First-principles data

DFT (r2SCAN) gives Fe3C (P6322) a net magnetization of 2.00 T and a spin polarization at E_F of -45 %. When Fe3C (cementite, Pnma) is measured, the saturation magnetisation is 1.24 T.
DFT (r2SCAN) gives CuNi2O4 (Fd-3m) a net magnetization of 0.17 T and a spin polarization at E_F of 100 %.
r2SCAN+rVV10 predicts that GeV₄Te₈ (F4̄3m, no. 216) has a net magnetization of 0.25 T and a spin polarization at E_F of 92 %.
DFT (r2SCAN) predicts that full-Heusler GaMnCo₂ has a net magnetization of 1.12 T and a spin polarization at E_F of 20 %. In the lab, it shows a saturation moment per atom of 1.012 μB (L21 full Heusler (Cu2MnAl type), magnetometry).